Computed values

MgCd2P2 (space group P-3m1) / DFT-r2SCAN / electronic contribution to the dielectric constant 11.86
AgGaGeSe4 (space group I-4) / DFT-r2SCAN / electronic contribution to the dielectric constant 7.26
ordered Na0.5Li0.5I (space group Pna2_1) / DFT-r2SCAN / electronic contribution to the dielectric constant 2.79
CsTaWO6 (space group R3m) / DFT-r2SCAN / electronic contribution to the dielectric constant 4.74 / lowest optical phonon frequency 148 1/cm / frequency of the highest optical mode at the Γ point (LO–TO splitting included) 929 1/cm / spectral width with ε′ < 0 between 770 and 1250 cm⁻¹ 37 1/cm
LiGa3O2F6 (space group P-3m1) / DFT-r2SCAN / electronic contribution to the dielectric constant 2.45 / lowest Γ-point optical vibrational wavenumber 96 1/cm / frequency of the highest optical mode at the Γ point (LO–TO splitting included) 706 1/cm
KLaTe2 (space group R-3m) / DFT-r2SCAN / electronic contribution to the dielectric constant 5.57 / lowest Γ-point optical vibrational wavenumber 86 1/cm / frequency of the highest optical mode at the Γ point (LO–TO splitting included) 161 1/cm / average frequency of the IR-active modes 108 1/cm
CaCO3 (space group Ama2) / DFT-r2SCAN / electronic contribution to the dielectric constant 2.64 / lowest Γ-point optical vibrational wavenumber 97 1/cm / frequency of the highest optical mode at the Γ point (LO–TO splitting included) 1563 1/cm / average frequency of the IR-active modes 191 1/cm [observed: CaCO3 (R-3c): electronic permittivity = 2.17 (along c, infrared reflectance)]
elpasolite K2NaScF6 (space group Fm-3m) / DFT-r2SCAN / electronic contribution to the dielectric constant 2.03 / lowest Γ-point optical vibrational wavenumber -66 1/cm / frequency of the highest optical mode at the Γ point (LO–TO splitting included) 585 1/cm
LiSrSb (space group Pnma) / DFT-r2SCAN / electronic contribution to the dielectric constant 8.51 / lowest Γ-point optical vibrational wavenumber 62 1/cm / frequency of the highest optical mode at the Γ point (LO–TO splitting included) 343 1/cm
gallium fluoride (space group Pm-3m) / DFT-r2SCAN / electronic contribution to the dielectric constant 2.06 / lowest Γ-point optical vibrational wavenumber 172 1/cm / frequency of the highest optical mode at the Γ point (LO–TO splitting included) 694 1/cm
ordered Mg0.25Hg0.5Zn0.25S (space group I-42m) / DFT-r2SCAN / electronic contribution to the dielectric constant 6.28 / lowest Γ-point optical vibrational wavenumber 34 1/cm / frequency of the highest optical mode at the Γ point (LO–TO splitting included) 362 1/cm
CsLiPbS2 (space group I-4m2) / DFT-r2SCAN / electronic contribution to the dielectric constant 5.05 / lowest optical phonon frequency -81 1/cm / frequency of the highest optical mode at the Γ point (LO–TO splitting included) 293 1/cm
BaHgO2 (space group R-3m) / DFT-HSE06 / electronic contribution to the dielectric constant 3.20 / lowest Γ-point optical vibrational wavenumber 75 1/cm / frequency of the highest optical mode at the Γ point (LO–TO splitting included) 717 1/cm
Li2Si6O13 (space group Cc) / DFT-r2SCAN / electronic contribution to the dielectric constant 2.22
GaTeCl (space group Cmc2_1) / DFT-r2SCAN / electronic contribution to the dielectric constant 5.57
rutile germania (space group P4_2/mnm) / DFT-r2SCAN / electronic contribution to the dielectric constant 4.01 / lowest optical phonon frequency 167 1/cm / frequency of the highest optical mode at the Γ point (LO–TO splitting included) 855 1/cm / spectral width with ε′ < 0 between 770 and 1250 cm⁻¹ 17 1/cm [observed: electronic permittivity = 4.1 (in the basal plane)]
In3IBr2 (space group Cmcm) / DFT-r2SCAN / electronic contribution to the dielectric constant 7.94
BeAlF5 (space group Cc) / DFT-r2SCAN / electronic contribution to the dielectric constant 1.89
CsTlSe (space group P63mc) / DFT-r2SCAN / electronic contribution to the dielectric constant 5.44 / lowest Γ-point optical vibrational wavenumber 25 1/cm / frequency of the highest optical mode at the Γ point (LO–TO splitting included) 141 1/cm / average frequency of the IR-active modes 98 1/cm
TiGeO4 (space group I41md) / DFT-r2SCAN / electronic contribution to the dielectric constant 5.57 / lowest Γ-point optical vibrational wavenumber 59 1/cm / frequency of the highest optical mode at the Γ point (LO–TO splitting included) 834 1/cm / average frequency of the IR-active modes 66 1/cm
SrCd2As2 (space group P-3m1) / DFT-r2SCAN / electronic contribution to the dielectric constant 11.36 / lowest optical phonon frequency 62 1/cm / frequency of the highest optical mode at the Γ point (LO–TO splitting included) 199 1/cm / frequency of Sr vibrating in phase with its periodic images 109 1/cm
NbO2(ClO2) (space group P2_1) / DFT-PBEsol / electronic contribution to the dielectric constant 5.00 / lowest Γ-point optical vibrational wavenumber 43 1/cm / frequency of the highest optical mode at the Γ point (LO–TO splitting included) 913 1/cm / total width of the hyperbolic bands 650 1/cm / lowest polar phonon frequency 43 1/cm
titanium oxysulfate (space group Cc) / DFT-r2SCAN / electronic contribution to the dielectric constant 3.57 / lowest Γ-point optical vibrational wavenumber 80 1/cm / frequency of the highest optical mode at the Γ point (LO–TO splitting included) 1287 1/cm / total width of the hyperbolic bands 624 1/cm / lowest polar phonon frequency 238 1/cm
LiF (space group P42/mnm) / DFT-r2SCAN / electronic contribution to the dielectric constant 1.80 / lowest Γ-point optical vibrational wavenumber 75 1/cm / frequency of the highest optical mode at the Γ point (LO–TO splitting included) 713 1/cm [observed: LiF (Fm-3m): electronic permittivity = 1.92 (square of refractive index)]
Sr3CdZn5O9 (space group Cc) / DFT-r2SCAN / electronic contribution to the dielectric constant 3.89 / lowest Γ-point optical vibrational wavenumber 32 1/cm / frequency of the highest optical mode at the Γ point (LO–TO splitting included) 571 1/cm / average frequency of the IR-active modes 241 1/cm
potassium tetrafluoroaluminate (space group P2_1/c) / DFT-r2SCAN / electronic contribution to the dielectric constant 1.94 / lowest optical phonon frequency 29 1/cm / frequency of the highest optical mode at the Γ point (LO–TO splitting included) 778 1/cm / polar coupling factor 1/ε(∞) − 1/ε(0) 0.414
Pb4HgTe5 (space group P3m1) / DFT-r2SCAN / electronic contribution to the dielectric constant 18.56
RaPb2F6 (space group Immm) / DFT-HSE06 / electronic contribution to the dielectric constant 2.72 / lowest optical phonon frequency 8 1/cm / phonon ω_max 325 1/cm
CsCdScTe3 (space group Cmcm) / DFT-r2SCAN / electronic contribution to the dielectric constant 7.01
TaO2I (space group Cmcm) / DFT-r2SCAN / electronic contribution to the dielectric constant 5.87 / lowest Γ-point optical vibrational wavenumber 31 1/cm / frequency of the highest optical mode at the Γ point (LO–TO splitting included) 792 1/cm / maximum principal value of the tantalum Born effective charge tensor 9.80 e / maximum refractive index n over all polarization directions 2.52
RbSbS2 (space group C2/c) / DFT-r2SCAN / electronic contribution to the dielectric constant 4.84
CaSb2Te4 (space group R-3m) / DFT-r2SCAN / electronic contribution to the dielectric constant 17.19